Simulation summary

| compound | space group | system | theory | remark | result | experiment |
|---|---|---|---|---|---|---|
| NaAsTe$_{2}$ | P4/mbm, #127 | at 1.5 GPa | PBEsol | - | mean atomic volume 24.5 A^3/atom | - |
| HfNbS$_{4}$ | - | ultrathin sheet, +1% equibiaxial in-plane strain | WC | - | N(E) within ~0.2 eV of E$_{F}$ 0.439 states/eV per atom | - |
| SrSnBi$_{2}$ | I4/mmm, #139 | +1.6% uniaxial deformation along [110] | PBEsol | - | N(E) within ~0.2 eV of E$_{F}$ 0.593 states/eV per atom; E$_{strain}$ 0.897 meV per atom; uniaxial tensile stress (negative in compression) 0.551 GPa | - |
| HfTi3Si4 | Pmmm | -0.5% biaxial strain in the (001) plane | PBE | - | mean atomic volume 15.3 A^3/atom | - |
| BaSrZr$_{2}$O$_{6}$ | P4/mmm, #123 | strained +1.8% in shear between [100] and [001] | optB86b-vdW | - | theoretical electronic band gap 3.21 eV | - |
| KSrCO$_{3}$F | P$\bar{6}$m2, #187 | - | LDA | doubtful | hole effective mass m$_{h}$* harmonically averaged over directions 1.605 m0 | - |
| Al$_{2}$SeS | P$\bar{6}$m2, #187 | ordered, space group P$\bar{6}$m2, 0% unlike pairs | PET-MAD-S 1.6+D3(BJ) (machine-learned potential) | - | mean atomic volume 23.2 A^3/atom | - |
| Li$_{3}$Ag$_{2}$CrF$_{8}$ | R$\bar{3}$m, #166 | - | PBE+U | - | max. atomic spin moment m$_{s}$ 2.930 Bohr magnetons | - |
| TaSiC$_{2}$ | Pmm2, #25 | - | LDA | doubtful | mean Fermi speed 3.636 10⁵ m/s | - |
| BaBiO2Br | I4mm | +2% uniaxial strain along [110] | GW (G0W0@PBE) | - | theoretical electronic band gap 2.59 eV | - |
| GdPt$_{3}$ | Pm$\bar{3}$m, #221 | - | PET-OMat-S (machine-learned potential) | - | mean atomic volume 17.9 A^3/atom | volume = 17.12 Å³/atom (diffraction) |
| FeGa$_{3}$ | P4$_{2}$/mnm, #136 | - | PBE | doubtful | CBM effective mass 0.88 m0 | - |